rev-vdW-DF2 gives trigonal ordered Sn0.75Si0.75Ge0.5C in P3m1 (uniaxial ε_[1-100] = -4.5%, ε_⊥ = 0) an electronic DOS in a window of about ±0.4 eV centered on the Fermi energy of 0.156 states/eV per atom, an energy relative to the unstrained structure of 20.06 meV atom⁻¹ and a σ (uniaxial, tension positive) of -8.264 GPa.
DFT (PBE) gives YFe2 in P63/mmc (spins ferromagnetic) an electronic DOS in a window of about ±0.4 eV centered on the Fermi energy of 1.047 states/eV per atom, a spin polarisation of the electronic states near the Fermi level of -18.88 % and a highest spin magnetic moment among all atomic sites of 1.752 Bohr magnetons. In experiments on YFe2 (MgCu2 type, Fd-3m), the ordered moment is 1.77 μB (for Fe).
rev-vdW-DF2 predicts that cubic palladium diselenide has an electronic DOS in a window of about ±0.4 eV centered on the Fermi energy of 0.603 states/eV per atom.
PBE+D3(BJ) predicts that trigonal Ti3MoS7Se in P3m1 (uniaxial strain ε = +1.2% along [11-20]) (remark: doubtful) has an electronic DOS in a window of about ±0.4 eV centered on the Fermi energy of 0.336 states/eV per atom.
DFT (LDA) gives orthorhombic ordered Co2Si0.25Ge0.75 in Imm2 an electronic DOS in a window of about ±0.4 eV centered on the Fermi energy of 1.162 states/eV per atom.
DFT (PBE) gives hexagonal TaNb2C3 in P-6m2 ((0001) plane strained biaxially by +1.2%) an electronic DOS in a window of about ±0.4 eV centered on the Fermi energy of 0.432 states/eV per atom.
DFT (LDA) gives orthorhombic PtAg6CuAl8 in Pmmm an electronic DOS in a window of about ±0.4 eV centered on the Fermi energy of 0.342 states/eV per atom.
r2SCAN+D3(BJ) gives monoclinic Sn6SiC5 in Cm an electronic DOS in a window of about ±0.4 eV centered on the Fermi energy of 0.234 states/eV per atom.
DFT (PBE) predicts that monoclinic In3Cu5O4 in Pm has an electronic DOS in a window of about ±0.4 eV centered on the Fermi energy of 0.117 states/eV per atom.
optB88-vdW predicts that klockmannite copper(II) selenide in P63/mmc (at 2.5 GPa) has an electronic DOS in a window of about ±0.4 eV centered on the Fermi energy of 0.379 states/eV per atom.
DFT (LDA) predicts that rhombohedral In6O in R-3m has an electronic DOS in a window of about ±0.4 eV centered on the Fermi energy of 0.406 states/eV per atom.
DFT (LDA) gives trigonal TiAl2NbCo8 in P3m1 an electronic DOS in a window of about ±0.4 eV centered on the Fermi energy of 1.237 states/eV per atom, a spin polarisation of the electronic states near the Fermi level of -11.94 % and a highest spin magnetic moment among all atomic sites of 0.480 Bohr magnetons.
DFT (r2SCAN) gives hexagonal W6CdSiSe6 in P-6 an electronic DOS in a window of about ±0.4 eV centered on the Fermi energy of 0.313 states/eV per atom.
LDA (VWN) gives trigonal Au7Ag3Sn2Bi3 in P3m1 (at 1.5 GPa) an electronic DOS in a window of about ±0.4 eV centered on the Fermi energy of 0.354 states/eV per atom.
DFT (PBE) predicts that orthorhombic ordered LiMnP0.25As0.75 in Amm2 has an electronic DOS in a window of about ±0.4 eV centered on the Fermi energy of 0.453 states/eV per atom, a spin polarisation of the electronic states near the Fermi level of -2.44 % and a highest spin magnetic moment among all atomic sites of 1.978 Bohr magnetons.
DFT (PBE) predicts that trigonal PbSi7C4Ge4 in P3m1 (fixed SnSi7C4Ge4 cell) has an electronic DOS in a window of about ±0.4 eV centered on the Fermi energy of 0.272 states/eV per atom.
GFN1-xTB (tight binding) predicts that trigonal Sn2Si6C7Ge in P3m1 ((0001) plane strained biaxially by +1.6%) has an electronic DOS in a window of about ±0.4 eV centered on the Fermi energy of 0.038 states/eV per atom, an energy relative to the unstrained structure of 7.133 meV atom⁻¹ and a mean in-plane stress σ_∥ (positive = tensile) of 5.373 GPa.
DFT (PBEsol) gives NaCd13 in Fm-3c (remark: doubtful) an electronic DOS in a window of about ±0.4 eV centered on the Fermi energy of 0.227 states/eV per atom.
DFT (PBEsol) predicts that PbRuO4 in Cmmm (at 12 GPa) has an electronic DOS in a window of about ±0.4 eV centered on the Fermi energy of 0.390 states/eV per atom and a highest spin magnetic moment among all atomic sites of 0.917 Bohr magnetons.
AM05 gives hexagonal Ti3B2Si in P63/mmc (fixed Ti3C2Si cell) an electronic DOS in a window of about ±0.4 eV centered on the Fermi energy of 0.546 states/eV per atom.
DFT (LDA) predicts that Mo2Ni3P in P63/mmc (-2.25% biaxial strain in the (10-10) plane) has an electronic DOS in a window of about ±0.4 eV centered on the Fermi energy of 0.816 states/eV per atom.
DFT (PBEsol) predicts that orthorhombic ordered TiSi0.5Ge1.5 in C222 ((001) plane strained biaxially by -2%) (remark: doubtful: the average over energy may be far from the value at the Fermi level itself, and can even change the other way) has an electronic DOS in a window of about ±0.4 eV centered on the Fermi energy of 0.361 states/eV per atom.
DFT (PBEsol) gives L10 PdFe in P4/mmm (AFM stacking of FM (001) layers) an electronic DOS in a window of about ±0.4 eV centered on the Fermi energy of 1.025 states/eV per atom, a highest spin magnetic moment among all atomic sites of 2.905 Bohr magnetons and a total energy with respect to the ferromagnetically initialised solution of 72.95 meV per Fe atom. In experiments on PdFe (P4/mmm), the ordered moment is 3.01 μB (for Fe, extrapolated from room temperature to 0 K, by neutron diffraction).
optB88-vdW predicts that Pt4Au3Ag2Sn3 in P-3m1 (at 6 GPa) has an electronic DOS in a window of about ±0.4 eV centered on the Fermi energy of 0.385 states/eV per atom.